{"compound": "Sr3Ca2O5", "space_group": "Cmmm", "method": "r²SCAN", "cell volume per atom [A^3/atom]": 16.5}
{"compound": "HfO2", "space_group": "Pmn2_1, #31", "system": "NSP calculation", "method": "r²SCAN", "ΔE_f [eV atom⁻¹]": -3.76, "experiment": "HfO2 (P21/c): formation enthalpy = -1145 kJ/mol, or -3.955 eV/atom (298 K, Barin thermochemical tables)"}
{"compound": "Ca2La3Ge5", "space_group": "Pnma, #62", "method": "r²SCAN", "mass per unit volume [g/cc]": 5.48, "energy above the convex hull of competing phases [meV atom⁻¹]": 49, "cohesive energy per atom [eV atom⁻¹]": 4.38, "density of states at the Fermi level [per eV per atom]": 0.48}
{"compound": "NaCu2F6", "space_group": "C2/m, #12", "method": "HSE", "calculated minimum direct energy gap [eV]": 1.01}